Calculated properties

* calcium heptafluorotantalate [Pmmn, no. 59]: DFT-HSE06 net magnetic moment μ 0.00 μB/atom
* Mn$_5$CuNa$_4$O$_{10}$ [C2/m, no. 12]: DFT-r2SCAN V/N 10.8 A^3/atom
* cubic ammonia: DFT-r2SCAN density 0.90 g/cm³, energy relative to competing phases -318 meV atom⁻¹, cohesive energy (E$_{coh}$) 3.29 eV per atom; vs experiment: density 0.817 g/cm³ (solid, 194 K)
* RbAlC$_2$N$_4$ [I4/mcm, no. 140]: DFT-HSE06 calculated lowest direct bandgap 4.91 eV
* Ni$_4$Sc$_3$Si$_4$ [Immm, no. 71]: DFT-r2SCAN E$_f$ -0.86 eV per atom
* RaSrHf2O6 [P42/mcm]: DFT-r2SCAN net magnetic moment μ 0.00 μB/atom
* CsFeI4 [Pnma]: r2SCAN+U+rVV10 lowest zone-center optical mode frequency found in either magnetic configuration -13 cm⁻¹
* lanthanum phosphate [P6$_2$22, no. 180]: DFT-r2SCAN density 3.97 g/cm³, energy relative to competing phases 36 meV atom⁻¹, cohesive energy (E$_{coh}$) 6.38 eV per atom; vs experiment: LaPO4 (monazite, P21/c): density 5.08 g/cm³ (calculated from cell)
* Ni$_3$F$_8$ [P2, no. 3]: r2SCAN+U net magnetic moment μ 0.00 μB/atom
* YSnF7 [P21]: r2SCAN+rVV10 V/N 14.4 A^3/atom; vs experiment: volume 14.43 Å³/atom (293 K, diffraction)
* AlMnCaSrO$_5$ [Cm, no. 8]: r2SCAN+U+rVV10 E$_f$ -2.99 eV per atom
* NaAg2PS4 [I222]: DFT-HSE06 calculated lowest direct bandgap 1.86 eV